First-principles data

## AlGa4ScP6 (P3m1, trigonal)
DD-RSH-CAM results
calculated smallest direct gap: 2.601 eV

## hexagonal close-packed Rh, at p = 12 GPa
GGA-PBEsol results
resistivity from phonons at 300 K (in the basal plane): 7.834 μΩ cm
resistivity from phonons at 300 K (along c): 5.117 μΩ cm
electron-phonon coupling constant λ: 0.431
electrons' mean free path at 300 K: 6.281 nm
experiment: Rh (Fm-3m) at ambient pressure: resistivity = 4.3 μΩ cm (273 K, residual resistivity subtracted), electron–phonon coupling constant = 0.27 (empirical, from tunnelling, Tc and specific heat); Rh (fcc, Fm-3m) at ambient pressure: resistivity = 4.35 μΩ cm (273 K)

## ZrHfS2Se2 (C2/m, monoclinic), in the unit cell of HfVS2Se2
GGA-PBEsol results
density of states within about 0.2 eV of the Fermi level: 0.086 states/eV per atom

## SnGe12Si3 (P3m1, trigonal), +1.5% (0001) biaxial strain
HISS results
volume: 23 Å³/atom

## BaAu2 (P6/mmm)
MACE-MPA-0 (machine-learned potential) results
volume: 30 Å³/atom
experiment: volume = 27.44 Å³/atom (diffraction)

## Mg5PdAl (P4/mmm), on the lattice of Mg5PdIn
r²SCAN results
mean distance to the nearest neighbour: 2.827 Å
mean distance from the Al site to its 12 nearest neighbours: 3.122 Å

## ZnCd2MgO4 (R3m, rhombohedral)
vdW-DF3-opt1 results
volume: 14 Å³/atom

## In5PSb4 (R3m, rhombohedral), -1.5% (0001) biaxial strain
DFT-LDA results
density of states within about 0.2 eV of the Fermi level: 0.047 states/eV per atom

## Cd2Mg2S3Se (Pmm2), at 3 GPa
GGA-PBEsol results
calculated band gap: 1.9 eV

## AgCo4Nb (F-43m, cubic)
HSE results
density of states within about 0.2 eV of the Fermi level: 0.599 states/eV per atom
spin polarisation near the Fermi level: -49.99 %
largest spin moment on one atom: 2.033 μB

## HgCs2ClBr3 (Immm, orthorhombic), +1% biaxial (100) strain at constant perpendicular cell length
r²SCAN results
mean distance to the nearest neighbour: 3.018 Å
shortest distance from Cl to its first shell of neighbours: 2.762 Å
longest distance from Cl to its first shell of neighbours: 2.762 Å

## Rb2AgIrCl6 (I4/m)
PET-MAD-S 1.6 (machine-learned potential) results
volume: 26 Å³/atom

## Zn4TiZr (Pmmm, orthorhombic)
SevenNet-l3i5 (machine-learned potential) results
bulk modulus: 118 GPa

## Ru3Ti (P63/mmc, hexagonal)
GGA-PBEsol results
density: 10.58 g/cm³
mean distance to the nearest neighbour: 2.644 Å
lattice constant a: 5.462 Å
lattice constant c: 4.264 Å
mean distance from the Ti site to its 12 nearest neighbours: 2.688 Å

## In2Sc3N5 (I4/mmm, tetragonal)
GGA-PBEsol results
hole mass (harmonic mean over directions): 0.525 m_e
shear modulus (Hill average): 127.1 GPa
Young's modulus (Hill average): 313.9 GPa
elastic constant C11: 391.8 GPa
elastic constant C12: 84.14 GPa

## Al2GaN3 (Imm2, orthorhombic)
r2SCAN+D3(BJ)-ATM results
volume: 11 Å³/atom

## SnMgNa2Br6 (R3, rhombohedral)
revM11 results
calculated smallest direct gap: 8.581 eV

## AlCdSbSe (R3m, rhombohedral), -3.6% (0001) biaxial strain
r²SCAN results
energy relative to the unstrained cell: 26.38 meV/atom
mean in-plane stress, positive in tension: -4.117 GPa

## Ni5MnPtFe (P4/mmm, tetragonal)
r²SCAN results
calculated band gap: 0.0 eV

## PtHf (P4/nmm, tetragonal)
GGA-PBEsol results
remark: without LO-TO splitting
top optical phonon: 151 cm-1

## Ca2MgO3 (Immm), at 3 GPa
HSE06+BSE results
refractive index at 589 nm with excitons: 1.963

## VZrS3Te (P3m1)
r2SCAN+D3(BJ) results
remark: without LO-TO splitting
top optical phonon: 359 cm-1

## Ga5P4Sb (R3m, rhombohedral), at p = 3 GPa
r²SCAN results
lowest optical phonon at the zone centre (negative if imaginary): 42.02 cm⁻¹

## CuF3 (R-3c, rhombohedral), +2.4% biaxial (10-10) strain at constant perpendicular cell length
PET-OMAD-S+D3(BJ) (machine-learned potential) results
remark: without LO-TO splitting
top optical phonon: 555 cm-1

## WVCN (P3m1, trigonal), +0.8% strain applied along the [11-20] axis
GGA-PBEsol results
remark: doubtful
electron-phonon coupling constant λ: 0.121
electrons' mean free path at 300 K: 15.43 nm

## PtAuScMg (P4mm, tetragonal)
r²SCAN results
resistivity times mean free path, ρλ (in the basal plane): 10.45 10⁻¹⁶ Ω m²
resistivity times mean free path, ρλ (along c): 8.323 10⁻¹⁶ Ω m²

## MoCs2F5 (P4/mmm, tetragonal)
HISS results
remark: not the ground state; without LO-TO splitting
top optical phonon: 518 cm-1

## ScY2MgP (P4/mmm, tetragonal)
HSE results
elastic constant C33: 145.3 GPa
elastic constant C44: 33.54 GPa
Poisson's ratio (Hill average): 0.220
longitudinal speed of sound in a polycrystal: 5.984 km/s
transverse speed of sound in a polycrystal: 3.587 km/s
elastic Debye temperature: 388.5 K

## orthorhombic Cu2GeSe3 (Imm2), -0.5% biaxial strain in the (010) plane
PET-OMat-S (machine-learned potential) results
lowest optical phonon at the zone centre (negative if imaginary): 51.40 cm⁻¹

## Zn2Hg4S3Se3 (P3m1, trigonal), -1.5% (0001) biaxial strain
Stillinger-Weber (force field) results
lowest optical phonon at the zone centre (negative if imaginary): 26.92 cm⁻¹

## NbTaSiGe (Pmm2, orthorhombic)
r²SCAN results
density of states within about 0.2 eV of the Fermi level: 0.372 states/eV per atom
mean Fermi velocity: 6.875 10⁵ m/s
Drude plasma energy (mean over directions): 5.744 eV
resistivity times mean free path, ρλ (mean over directions): 11.88 10⁻¹⁶ Ω m²

## TiHf2O6 (P-3m1, trigonal)
r2SCAN+D3(BJ) results
volume: 13 Å³/atom